First-principles data

Crystal  Space group  System  Functional  Remark  Result  measured
HfO2  P42/mnm  on the lattice of TiO2  DFT (PBEsol)  -  calculated E_g^dir 4.185 eV  unstrained HfO2 (monoclinic, P21/c): smallest direct gap = 5.61 eV (powder, 300 K, diffuse reflectance)
CoNi7Ge4Si4  Pm  +2% biaxial strain in the (010) plane  DFT (PBEsol)  -  V/N 12.5 Å3/atom  -
TaWO4  Cmmm  -  DFT (PBE)  -  V/N 11.7 Å3/atom  -
NbMn2Al  Fm-3m  on the lattice of VMn2Al  DFT (PBE)  -  mean distance to the closest neighbouring atom 2.516 Å; ⟨d_NN⟩ (Nb site, 8-fold coordination) 2.516 Å  -
La2ScAl3O9  Cmmm  -  r2SCAN meta-GGA  -  calculated E_g^dir 2.877 eV  -
In2Al2AsSb3  Pmm2  +1.6% biaxial strain in the (100) plane, other dimensions held  PET-OMAD-S (machine-learned potential)  -  total energy per atom referenced to zero strain 5.288 meV/atom; average in-plane stress (σ_xx + σ_yy)/2 (tensile > 0) 1.725 GPa  -
Sr3ZrHfTiO9  Amm2  -  r2SCAN meta-GGA  -  calculated E_g^dir 3.355 eV  -
GeSi2  I-4m2  -1% biaxial strain in the (001) plane  HSE06 hybrid DFT  -  calculated E_g^dir 1.254 eV  -
ScTaO4  P-4m2  -  r2SCAN meta-GGA  doubtful: it includes the strain energy of another functional's geometry  enthalpy of formation -3.36 eV atom⁻¹  -
CdZnTe2  P3m1  -  PET-OMAD-S (machine-learned potential)  -  V/N 31.1 Å3/atom  -
W2Co3Ni3  Pmmm  -  DFT (PBEsol)  -  density of states at the Fermi energy 1.137 states/eV per atom  -
L12 Pd3Fe  -  -  DFT (PBE)  -  average Fermi velocity 2.739 10⁵ m/s; spin polarisation in the vicinity of the Fermi level -50.46 %; maximum spin magnetic moment on a single atom 3.292 μ_B  ordered moment = 2.73 μB (ordered AuCu3 type, for Fe)
SrTaP2Br  Ima2  on the lattice of SrTaP2Cl  DFT (PBEsol)  -  calculated band gap 0.00 eV  -
PdNi3Pt2Si2  Pm  on the lattice of PdNi3Ge2Si2  DFT (PBEsol)  -  calculated band gap 0.00 eV  -
KLuTi2O6  Amm2  -  DFT (PBEsol)  doubtful: it includes the strain energy of another functional's geometry  enthalpy of formation -3.04 eV atom⁻¹  -
BaSnP2O8  C2/m  -  DFT (PBE)  -  softest optical mode frequency at q = 0 (negative if unstable) 37.50 cm⁻¹; average high-frequency dielectric constant 2.929; mean long-wavelength refractive index 1.712  -
Ba2TiRuO6  P4/mmm  -1% biaxial strain in the (001) plane  WC  doubtful  maximum spin magnetic moment on a single atom 0.000 μ_B  -
HfCoSi2  Pmmm  on the lattice of HfTiSi2  r2SCAN meta-GGA  -  net spin moment 0.36 Bohr magnetons per atom  -
NbP  I41md  -3% uniaxial strain along [110]  DFT (PBEsol)  -  unit cell dimension a 3.268 Å; lattice parameter c 11.47 Å; crystallographic density D_x 6.717 g cm⁻³; mean distance to the closest neighbouring atom 2.473 Å; shortest P–X distance (X in the first shell) 2.473 Å; longest P–neighbour distance in the first coordination sphere 2.536 Å  unstrained NbP (NbP type, room-temperature phase, I41md): a = 3.325, c = 11.38 Å; unstrained NbP (tetragonal, I41md): density = 6.5 g/cm³ (298 K)
Al8N5P3  P3m1  -  DFT-LDA  -  calculated band gap 0.00 eV  -
PbO  -  free-standing 2D crystal, -1.2% uniaxial strain in its plane, at right angles to a shortest lattice vector  DFT (PBE)  -  VBM depth below vacuum 4.72 eV  -
ScVTe4  P-6m2  -  PBE+D3(BJ)  -  enthalpy of formation -0.51 eV atom⁻¹  -
L12 Pt3Ga  -  +4.5% uniaxial strain along [001], other dimensions held  revTPSS  doubtful  total energy per atom referenced to zero strain 30.65 meV/atom  -
Sc4CdPb  P-6m2  -  DFT (PBEsol)  -  V/N 22.4 Å3/atom  -